Simulation summary

With MACE-MPA-0+D3(BJ) (machine-learned potential), we obtain for Mg1 O5 Zn4 in R3m, no. 160 an incompressibility of 136 GPa.
Calculations on Bi1 Sb1 Sn1 Te4 in R3m, no. 160 with DFT-LDA yield an incompressibility of 43 GPa.
Calculations on Ag2 Cu1 Sn1 in Pmn21, no. 31 with PET-OMat-S (machine-learned potential) yield an incompressibility of 81 GPa.
Calculations on Al3 N4 Sc1 in Pm-3m, no. 221 with PET-MAD-S 1.6 (machine-learned potential) yield an incompressibility of 242 GPa.
Calculations on rock-salt ScN in Fm-3m, no. 225 with DFT (PBE) yield an incompressibility of 199 GPa. As measured, it has a bulk modulus of 221 GPa (powder, synchrotron XRD in a diamond anvil cell to 53.9 GPa).
With EAM (force field), we obtain for NiCu4 in C2/m an incompressibility of 147 GPa.
With PBE+D4, we obtain for Cd1 Hg1 Te2 in P-4m2, no. 115 an incompressibility of 38 GPa.
Calculations on HfNb2CN2 in Imm2 with PET-OMat-S (machine-learned potential) yield an incompressibility of 270 GPa.
With RPBE, we obtain for As1 In2 Sb1 in P-4m2, no. 115 an incompressibility of 38 GPa.
Calculations on Cd2 Mg5 Se7 in Immm, no. 71 with PET-OMat-S (machine-learned potential) yield an incompressibility of 61 GPa.
With PET-OMat-S+D3(BJ) (machine-learned potential), we obtain for InBPSb in P3m1 an incompressibility of 71 GPa.
Calculations on Cd1 In2 Mg2 O8 Si1 in Cm, no. 8 with SevenNet-0 (machine-learned potential) yield an incompressibility of 127 GPa.
Calculations on K2PdAs2 in Cmcm with r2SCAN meta-GGA yield an incompressibility of 23 GPa.
Calculations on C2 Ge1 O8 Si1 in P1, no. 1 with MACE-MPA-0 (machine-learned potential) yield an incompressibility of 58 GPa.
With DFT (PBE), we obtain for Ca1 Cd2 Sr1 in Fm-3m, no. 225 an incompressibility of 28 GPa.
With PET-OMat-S (machine-learned potential), we obtain for Al5 In3 N4 P4 in Cm, no. 8 an incompressibility of 102 GPa.